Computed values

rhombohedral Mg₂In₄Se₃S₅ (R3m, rhombohedral) by r²SCAN+rVV10 -> net spin moment 0.00 Bohr magnetons per atom
trigonal In₂GaSiS₃ (P-3m1, trigonal) by r²SCAN with independent particles and HSE06's gap, at long wavelengths -> static birefringence Δn (IPA) 0.107, static refractive index in the independent-particle approximation 2.69
cubic Ca₆CuSn₂N (Fm-3m, cubic) by r2SCAN -> modulus of rigidity 31 GPa, Young's modulus 76 GPa
BaO (P63/mmc) by r2SCAN -> V/N 24.9 Å³ per atom
tetragonal V₂MoSi (P4₂/mmc, tetragonal), (201) slab by r2SCAN -> surface formation energy 2.84 J/m^2
orthorhombic Rb₄Mg₃Hg₃Te₈ (I222, orthorhombic) by HSE06 -> theoretical smallest direct band-gap energy E_g,dir 2.10 eV, theoretical band gap including spin-orbit coupling 1.87 eV
tetragonal CuCd₂GaTe₄ (I-42m, tetragonal) by HSE06+D3 -> E_f -0.39 eV atom⁻¹
BaMg6Si2As2 (R-3m), temperature: 300 by Boltzmann equation in PET-MAD, on a structure that the potential relaxed and DFT didn't -> coherence fraction κ_C/κ_L at 300 K (MLIP, BTE) 3.51 %, four-phonon scattering fraction for heat-carrying phonons at 300 K (BTE, MLIP) 6.6 %, κ-weighted median phonon MFP (MLIP, BTE, 300 K) 20.6 nm, a-axis lattice thermal conductivity at 300 K (BTE, machine-learned potential) 5.07 W m⁻¹ K⁻¹, κ_ph,b (300 K, MLIP + BTE) 5.07 W m⁻¹ K⁻¹, c-axis lattice thermal conductivity at 300 K from the Boltzmann transport equation with a machine-learned potential 2.29 W m⁻¹ K⁻¹
rhombohedral AgCu₃O₂ (R-3m, rhombohedral), temperature: 900, bands: hse06, carriers: holes, doping: 19 by perturbation theory (r²SCAN+U) -> ε_∞ used in AMSET 6.9
tetragonal FePd (P4/mmm, tetragonal) by r2SCAN -> net spin moment 1.67 Bohr magnetons per atom; vs expt.: FePd (alloy, Fm-3m): saturation moment per atom 1.685 μB (magnetic induction)
CsCu3O2 (P-3m1), temperature: 300 by Boltzmann equation in r²SCAN+U -> directionally averaged κ_L at 300 K (BTE, r2SCAN+U) 1.27 W m⁻¹ K⁻¹, lattice thermal conductivity along the least conductive direction at 300 K (BTE, r2SCAN+U) 0.50 W m⁻¹ K⁻¹, lattice thermal conductivity anisotropy κ_max/κ_min at 300 K (r2SCAN+U, BTE) 3.29, mean fractional linewidth ⟨Γ/ω⟩ at T = 300 K from the r2SCAN+U phonon Boltzmann equation 3.97 %, proportion of κ_lat due to intermode phonon tunnelling at 300 K (Boltzmann transport, r²SCAN+U) 12.15 %
hexagonal HgNbO₂ (P-6m2, hexagonal) by r²SCAN, intrinsic part, bands filled at 300 K (remark: without its moments) -> spin-Hall conductivity (SHC) at the r²SCAN level 123 ħ/e S/cm, SHC for spin along the spin-current direction (r2SCAN) 169 ħ/e S/cm